Simulation summary

| Crystal | Symmetry | System | expt. | Functional | Volume per atom [Å³ per atom] |
|---|---|---|---|---|---|
| InVO4 | Cmmm | - | InVO4 (Cmcm): volume = 13.53 Å³/atom (diffraction) | PBE | 12 |
| CuLi2RbS2 | P-6m2, #187 | - | - | PBEsol | 19 |
| YInF6 | P4/mmm | +0.75% biaxial strain in the (110) plane | - | PBEsol | 19 |
| LiSrGaP2 | I-4m2 | +2% uniaxial strain along [110] | - | SevenNet-l3i5 (machine-learned potential) | 20 |
| Pb2ZrTiO6 | P4mm | - | - | PBEsol | 13 |
| In3La | Pm-3m, #221 | - | - | r2SCAN | 27 |
| SrAsNO2 | P4/mmm, #123 | - | - | MACE-MPA-0 (machine-learned potential) | 12 |
| KBiHf2O6 | I-42m | - | - | r2SCAN | 13 |